Calculated properties

In2CrN3 (space group C2/m) by HSE -> theoretical bandgap energy 1.84 eV
tetragonal Cs$_{2}$TlVSe$_{4}$ (space group I-42m), -2.25% [110] uniaxial strain by r2SCANh -> theoretical bandgap energy 2.50 eV
orthorhombic CdZnSSe (space group Pmm2), (001)-plane biaxial strain: +1.2% by PBE0 -> theoretical bandgap energy 2.67 eV; vs observed: Cd0.5Zn0.5S0.5Se0.5 (wurtzite, P63mc): band gap 2.45 eV (film, 300 K, optical transmission)
A15 V$_{3}$Ge, -1.5% strain along the [001] axis, no transverse cell relaxation by WC -> theoretical bandgap energy 0.00 eV; vs observed: unstrained V3Ge (Pm-3n): band gap 0 eV (a metal, no gap)
monoclinic Rb$_{2}$LuSbTe$_{4}$ (space group P2/m) by MGGAC -> theoretical bandgap energy 1.78 eV
tetragonal Be$_{2}$CuInS$_{4}$ (space group I-42m), same cell size and shape as Be$_{2}$CuGaS$_{4}$ by GW (G0W0 from PBEsol) -> theoretical bandgap energy 2.89 eV
orthorhombic YSc$_{2}$In$_{2}$N$_{5}$ (space group Imm2) by HSE -> theoretical bandgap energy 2.30 eV
monoclinic ordered In$_{0.625}$Al$_{0.375}$P (space group Cm) by DSH -> theoretical bandgap energy 2.32 eV
Ta2Co3Cu (space group R-3m) by r²SCAN -> theoretical bandgap energy 0.00 eV
orthorhombic In$_{3}$AlAs$_{2}$Sb$_{2}$ (space group Cmm2) by HSE -> theoretical bandgap energy 0.53 eV
tetragonal ordered Ga$_{0.75}$Al$_{0.25}$N (space group I-42m), -4.5% strain along the [001] axis, no transverse cell relaxation by TASK -> theoretical bandgap energy 3.72 eV; vs observed: Ga0.75Al0.25N (alloy): optical gap 4.2 eV (film, nanostructure, 10 K, approximate absorption edge, waveguide layer in GaN quantum dot heterostructure, photoluminescence excitation)
rhombohedral TiSn$_{3}$S$_{5}$Se$_{3}$ (space group R3m), same cell size and shape as ZrSn$_{3}$S$_{5}$Se$_{3}$ by HSE -> theoretical bandgap energy 0.92 eV
tetragonal YScTi (space group I4mm), same cell size and shape as YScZr by PBEsol+DMFT -> theoretical bandgap energy 0.00 eV
ilmenite-type CaPbO$_{3}$ by HSE -> theoretical bandgap energy 2.95 eV
diamond (C) by CAM-B3LYP -> theoretical bandgap energy 8.71 eV; vs observed: band gap 5.48 eV (diamond, CVD)
AsSeI (space group P21/m) by PBE0 -> theoretical bandgap energy 2.27 eV
orthorhombic HfS$_{2}$ (space group Pca2$_{1}$) by HISS+SOC -> theoretical bandgap energy 2.34 eV; vs observed: HfS2 (CdI2-type layered hexagonal, P-3m1): band gap 2.01 eV (single crystal, 300 K, optical absorption)
rhombohedral Y$_{2}$Rh$_{3}$Si (space group R-3m) by HSE -> theoretical bandgap energy 0.00 eV
monoclinic InAl$_{4}$As$_{2}$Sb$_{3}$ (space group Cm) by CAM-B3LYP -> theoretical bandgap energy 4.35 eV
trigonal HfSnS$_{4}$ (space group P3m1), (0001)-plane biaxial strain: -1.5% by evGW0@r2SCAN -> theoretical bandgap energy 2.22 eV
orthorhombic ordered In$_{0.5}$Ga$_{0.5}$P (space group Pmc2$_{1}$) by HSEsol -> theoretical bandgap energy 1.74 eV; vs observed: In0.5Ga0.5P (phase not stated): band gap 1.83 eV (p-type)
HfZr2S2Se2Te2 (space group Cm) by HLE17 -> theoretical bandgap energy 0.00 eV
tetragonal SrScSb (space group I4/mmm) by DFT-LDA -> theoretical bandgap energy 0.00 eV
hexagonal Mg$_{2}$SrBr$_{6}$ (space group P-62m) by PBE0 -> theoretical bandgap energy 3.98 eV
HgZn5S6 (space group C222) by optPBE-vdW -> theoretical bandgap energy 1.35 eV
monoclinic LaAg$_{3}$Ga (space group Cm) by DFT-LDA -> theoretical bandgap energy 0.00 eV
rhombohedral CaZn$_{3}$SeTe$_{3}$ (space group R3m), +1.6% biaxial strain parallel to (0001), zero out-of-plane strain by GGA-PBEsol -> theoretical bandgap energy 1.18 eV
KRb3Li2Bi2 (space group Pm, No. 6) by HSE -> theoretical bandgap energy 0.80 eV
trigonal BaIrSiO$_{6}$ (space group P312), +1% [11-20] uniaxial strain by r²SCAN -> theoretical bandgap energy 0.00 eV
trigonal CsTl$_{2}$I$_{3}$ (space group P-3m1) by PBEsol0 -> theoretical bandgap energy 3.78 eV
orthorhombic Ru$_{2}$IrNi (space group Pmm2) by GGA-PBEsol -> theoretical bandgap energy 0.00 eV
monoclinic CdZnHg$_{2}$Se$_{3}$Te (space group Cm) by r²SCAN -> theoretical bandgap energy 0.00 eV